{"compound": "Nb2W2S7Se", "space_group": "P3m1", "method": "GFN1-xTB (tight binding)", "remark": "doubtful: it relaxed to a cell whose proportions differ from the given one's by over 8%", "volume [Å³ per atom]": 17}
{"compound": "Sc-Ag-Al compound Sc5Ag4Al", "space_group": "P4/mmm", "system": "+0.75% biaxial strain in the (100) plane", "method": "PBEsol", "volume [Å³ per atom]": 19}
{"compound": "C22H14N2", "space_group": "P21/c", "system": "at 6 GPa", "method": "HSE06+D3(BJ)", "volume [Å³ per atom]": 7, "expt.": "C22H14N2 (P21/c) at ambient pressure: volume 9.59 Å³/atom (293 K, diffraction)"}
{"compound": "Fe-Co-Ni compound FeCo10Ni", "space_group": "Pmm2", "system": "at 10 GPa", "method": "HSE06", "volume [Å³ per atom]": 11}
{"compound": "Ag-Cu compound Ag9Cu", "space_group": "P4/m", "system": "-1.5% biaxial strain in the (100) plane", "method": "PBEsol", "volume [Å³ per atom]": 16}
{"compound": "AgCu6Ge", "space_group": "P-6m2", "method": "SevenNet-l3i5 (machine-learned potential)", "volume [Å³ per atom]": 13}
{"compound": "CsVN2", "space_group": "Fd-3m", "system": "-1% uniaxial strain along [110]", "method": "HSE06", "volume [Å³ per atom]": 18}
{"compound": "rubidium barium platinum oxide (Rb2BaPtO4)", "space_group": "I-4m2", "method": "OFR2", "volume [Å³ per atom]": 18}
{"compound": "C4O2Se4", "space_group": "P21/c", "system": "at 1.5 GPa", "method": "HSE06+D3", "volume [Å³ per atom]": 18}
{"compound": "LiH4PCO3", "space_group": "P21/c", "method": "HSE06+D3(BJ)", "volume [Å³ per atom]": 10, "expt.": "volume 9.95 Å³/atom (85 K, diffraction)"}
{"compound": "GeSnC", "space_group": "F222", "method": "PBEsol", "volume [Å³ per atom]": 18}
{"compound": "Ta-Ir-Al compound TaIr3Al2", "space_group": "P4/mmm", "method": "HSE12s+SOC", "volume [Å³ per atom]": 14}
{"compound": "C10H8Br2F2N2Pd", "space_group": "P-1", "method": "rVV10", "volume [Å³ per atom]": 12}
{"compound": "magnesium cadmium mercury sulfide (MgCdHgS3)", "space_group": "Imm2", "method": "rMS-RPBEl", "volume [Å³ per atom]": 25}
{"compound": "RbCaSbBr6", "space_group": "P312", "method": "PET-OMat-S (machine-learned potential)", "volume [Å³ per atom]": 41}
{"compound": "C4Si", "space_group": "R3m", "system": "-1.2% uniaxial strain along [0001]", "method": "r2SCAN", "volume [Å³ per atom]": 8}